Pb5TeS4 in I4/m; HSE06; calculated smallest direct gap: 0.81 eV
ordered Hg0.5Zn0.5SiAs2 in P222_1; HSEsol; calculated smallest direct gap: 1.37 eV; calculated band-gap energy (incl. SOC): 1.29 eV; crystal density: 5.81 g/cm^3; formation energy with respect to competing phases: 10 meV/atom
ZnTe2 in Pa-3; r2SCAN; calculated smallest direct gap: 0.61 eV
AgMgVO4 in Pnma; HSE06; calculated smallest direct gap: 4.00 eV; crystal density: 4.85 g/cm^3; formation energy with respect to competing phases: 13 meV/atom
As2Te3 in Pnma; HSE06+D3; calculated smallest direct gap: 0.67 eV; crystal density: 6.53 g/cm^3; formation energy with respect to competing phases: 61 meV/atom [experiment: As2Te3 (C2/m): band gap = 1.0 eV (298 K); As2Te3 (monoclinic, C2/m): density = 6.25 g/cm³]
BiSbS3 in Pnma; r2SCAN+D4; calculated smallest direct gap: 1.52 eV
Na2TiSe3 in C2/m; HSE06; calculated smallest direct gap: 1.78 eV
Y4Cr2NbSbO14 in C2/m; r2SCAN+U; calculated smallest direct gap: 1.69 eV; calculated band-gap energy (incl. SOC): 1.44 eV
BaCeN2 in P6_3/mmc; HSE06; calculated smallest direct gap: 1.45 eV
Ga2Te5 (digallium pentatelluride) in I4/m; HSE06+D3; calculated smallest direct gap: 1.28 eV; calculated band-gap energy (incl. SOC): 1.24 eV; crystal density: 6.38 g/cm^3; formation energy with respect to competing phases: -14 meV/atom [experiment: density = 5.85 g/cm³ (tetragonal, single crystal, directly measured density); Ga2Te5 (I4/m): smallest direct gap = 1.36 eV (film, optical absorption corrected for scattering)]
PbAl2Te4 in Pccn; r2SCAN; calculated smallest direct gap: 2.11 eV
BaMn2OTe2 in Pmmn; HSE06; calculated smallest direct gap: 3.07 eV
CdSn3GeTe2Se3 in P3m1; r2SCANh; calculated smallest direct gap: 1.35 eV; calculated band-gap energy (incl. SOC): 1.09 eV; crystal density: 5.85 g/cm^3; formation energy with respect to competing phases: 56 meV/atom
CsLaTe2 in R-3m; HSE06; calculated smallest direct gap: 2.73 eV
RbB2PO6 in I4_1/acd; HSE06; calculated smallest direct gap: 7.57 eV; calculated band-gap energy (incl. SOC): 7.57 eV
AlGe2Si2As in Pmn21; HSE06; calculated smallest direct gap: 1.28 eV
ordered TlI0.5Cl0.5 in I-4m2; r2SCAN+rVV10; calculated smallest direct gap: 2.33 eV; calculated band-gap energy (incl. SOC): 1.97 eV
ordered Ga0.5Al0.5BO3 in P2/c; r2SCAN; calculated smallest direct gap: 5.84 eV
Al2SeO6 in P-31m; HSE06; calculated smallest direct gap: 2.42 eV; calculated band-gap energy (incl. SOC): 2.42 eV
Y2O3 (yttrium(III) oxide) in R-3c; HSE06; calculated smallest direct gap: 6.16 eV [experiment: Y2O3 (cubic, Ia-3): band gap = 5.6 eV]
Ag4SeO4 in I-4; HSEsol; calculated smallest direct gap: 0.47 eV; crystal density: 6.69 g/cm^3; formation energy with respect to competing phases: 66 meV/atom
Cs2AgIn3Te6 in C2/c; HSE06; calculated smallest direct gap: 1.87 eV
GeO2 (germanium oxide) in C2/m; B3LYP; calculated smallest direct gap: 5.09 eV; crystal density: 4.57 g/cm^3; formation energy with respect to competing phases: 145 meV/atom [experiment: GeO2 (amorphous): density = 3.62 g/cm³; GeO2 (rutile, P42/mnm): band gap = 4.68 eV (10 K, optical absorption)]
Ca12Se3F20 in C2/m; HSE06; calculated smallest direct gap: 1.58 eV
Os2HfSi in Fm-3m; HSE06; calculated smallest direct gap: 1.12 eV
LiInP in P6_3/mmc; HSE06; calculated smallest direct gap: 1.39 eV; calculated band-gap energy (incl. SOC): 1.21 eV; crystal density: 4.06 g/cm^3; formation energy with respect to competing phases: 5 meV/atom
CdTe2 in Pa-3; r2SCAN; calculated smallest direct gap: 0.93 eV
Cs3CuSnTe4 in P2_12_12_1; HSE06; calculated smallest direct gap: 1.84 eV; calculated band-gap energy (incl. SOC): 1.63 eV
YSb3Te7Se2 in C222_1; HSE06; calculated smallest direct gap: 1.20 eV; calculated band-gap energy (incl. SOC): 0.89 eV
CuTeSeI in P21/c; HSE06; calculated smallest direct gap: 1.86 eV
LuHgF5 in C2/c; PBE0; calculated smallest direct gap: 5.57 eV; crystal density: 6.23 g/cm^3; formation energy with respect to competing phases: 44 meV/atom
Zn2OSe in I-42d; HSE06; calculated smallest direct gap: 1.76 eV; crystal density: 5.63 g/cm^3; formation energy with respect to competing phases: 110 meV/atom